DFT results

* LaAg2GeSi (space group I4mm), under biaxial strain of +2.4% in the (001) plane, other dimensions fixed: DFT-LDA calculated band gap 0.0 eV
* dreyerite (BiVO4), [100] axis strained uniaxially by -0.8%: GLLB-SC calculated band gap 3.9 eV
* Ba2ZrHfO6 (space group P4/mmm): hybrid DFT (HSE06) calculated band gap 4.8 eV
* Cd4MgS4Se (space group R3m): DSH calculated band gap 2.4 eV
* InAlPAs (space group Pmm2), [001] axis strained uniaxially by +0.75%: rMS-RPBEl calculated band gap 1.1 eV
* Cu2O (space group Pn-3m), +2.25% uniaxial strain along [111]: HSE12s calculated band gap 2.3 eV [measured: unstrained Cu2O (cuprite, Pn-3m): band gap 2.2 eV]
* Mg2AlSn (space group I4/mmm): DFT (PBEsol) calculated band gap 0.0 eV
* Ag2GeS2Te (space group Cmc21), +4.5% shear strain between [010] and [001]: HLE16 calculated band gap 1.3 eV
* SnGe (space group P6_3mc): DFT-LDA calculated band gap 0.0 eV
* Ni6AlSi (space group P4/mmm): DFT (r2SCAN) calculated band gap 0.0 eV
* HgBe3S2Te2 (space group P3m1): hybrid DFT (HSE06) calculated band gap 0.0 eV
* Sr2TiSnO6 (space group I4/m): hybrid DFT (HSE06) calculated band gap 4.8 eV
* Sn6SiO8 (space group F-43m): hybrid DFT (HSE06) calculated band gap 2.2 eV
* TaSn3S5Te2Se (space group Pm): hybrid DFT (HSE06) calculated band gap 0.0 eV
* Fe2CrCSn (space group P4/mmm), +3% strain along the [001] axis, no transverse cell relaxation: hybrid DFT (HSE06) calculated band gap 0.0 eV
* Sc2TeSe (space group P-6m2), [0001] axis strained uniaxially by +4.5%: rSCAN calculated band gap 0.0 eV
* hexagonal Li3P (space group P63/mmc), at 12 GPa: DFT (PBEsol) calculated band gap 0.2 eV
* orthorhombic perovskite YInO3, pressure: 1.5 GPa: hybrid DFT (HSE06) calculated band gap 4.4 eV [measured: YInO3 (P63cm) at ambient pressure: band gap 3.8 eV (powder, diffuse reflectance edge)]
* FeGa2S4 (space group P-42m), lattice fixed to that of FeGa2Se4: PBEsol+DMFT calculated band gap 0.6 eV
* BaHOAt (space group C2/m): hybrid DFT (HSE06) calculated band gap 4.0 eV
* Pb4CdSTe4 (space group R-3m), [1-100] axis strained uniaxially by +1%: r2SCAN0+SOC calculated band gap 1.0 eV
* InAlN2 (space group P3m1), at 2 GPa: MN15 calculated band gap 3.8 eV [measured: Al0.5In0.5N (alloy, wurtzite, P63mc): optical gap 2.56 eV (film, sputtered on sapphire, degenerate n-type 10^20-10^21 cm-3, Burstein-Moss shifted)]
* CdI2-type SnSe2, +3.38% [11-20]/[0001] shear strain: SCAN0 calculated band gap 2.2 eV [measured: unstrained SnSe2 (P-3m1): band gap 1.0 eV]
* CuAsS (space group P-3m1): DFT-LDA calculated band gap 0.0 eV